* AgCu3Co4O12 (Im-3): r2SCAN net magnetization 0.10 Bohr magnetons per atom
* Ba2CrCl6 (P-1): r²SCAN+rVV10 atomic volume 27.4 Å³ per atom
* La2GeI2 (R-3m): r2SCAN formation energy per atom -1.51 eV per atom
* Ba3FeO5 (Pnma): r²SCAN+U formation energy per atom -2.49 eV per atom
* Tl3SbSe3 (R3m): optB86b-vdW formation energy per atom -0.34 eV per atom
* Li14Ba2Pt3 (R32): r2SCAN atomic volume 19.8 Å³ per atom
* SmRu2Si2 (I4/mmm): PBE formation energy per atom -0.88 eV per atom
* Cs5Ni2Au3O10 (P1): r²SCAN+U (remark: the magnetic order is undecided) maximum local magnetic moment 0.83 μ_B, spontaneous magnetization 0.05 T, energetic preference for ferromagnetism over the lowest-lying alternative ordering 0.0 meV per magnetic atom
* Pb2TeSe (R-3m): r²SCAN+rVV10 B0 49 GPa
* Bi2AlI5 (C2/m): r²SCAN+D4 ρ_calc 5.23 g cm⁻³, decomposition energy ΔEd (compound minus competing phases) 33 meV atom⁻¹
* Gd2MgNi2 (P4/mbm): r2SCAN B0 70 GPa
* NaCa2TiO4 (C2/c): r2SCAN maximum local magnetic moment 0.65 μ_B, spontaneous magnetization 0.00 T, energetic preference for ferromagnetism over the lowest-lying alternative ordering -14 meV per magnetic atom
* Sr2Cd3I10 (C2/m): HSE06+D3 atomic volume 35.6 Å³ per atom
* EuScReH6 (F-43m): r2SCAN atomic volume 9.9 Å³ per atom
* Ca2MnCuSi2 (P4/nmm): r2SCAN atomic volume 19.9 Å³ per atom
* KBaAs (P63/mmc): optB86b-vdW net magnetization 0.00 Bohr magnetons per atom
* beta-Pb3(PO4)2: a Pourbaix diagram (r²SCAN, with tabulated energies of ions and oxides) max. atomic fraction in aqueous or gaseous species (O and H not counted, pH = 5 to 9, E = 0.6 to 1 V) 100 %, V(O-containing solid products)/V(parent) at the parent's least stable point for pH = 5 to 9 and E = 0.6 to 1 V 0.0, largest thermodynamic driving force for aqueous decomposition ΔG_pbx from 0.6 to 1 V at pH 5 to 9 0.03 eV per atom, log10(max. solubility in mol/kg) within the Pourbaix window of pH 5–9 and 0.6 to 1 V -1.1
* LaI2 (F-43m): r²SCAN+rVV10 formation energy per atom -1.60 eV per atom
* calcite-type FeBO3: PBE, unrelaxed avg. AM spin splitting (DFT-PBE) 0.069 eV, maximum altermagnetic spin splitting (PBE) 0.33 eV, highest magnetic moment on any atomic site at the PBE level 3.70 μ_B
* Co2O3 (R-3c): r²SCAN+U B0 276 GPa
* LuGaAl (P-6m2): r2SCAN formation energy per atom -0.58 eV per atom
* Sb6O13 (C2): r²SCAN+D3 atomic volume 14.5 Å³ per atom
* Sn2Mo3O8 (R3m): HSE06 theoretical minimum direct band gap 2.18 eV
* MnSnF4 (Fdd2): r²SCAN+U+rVV10 net magnetization 0.00 Bohr magnetons per atom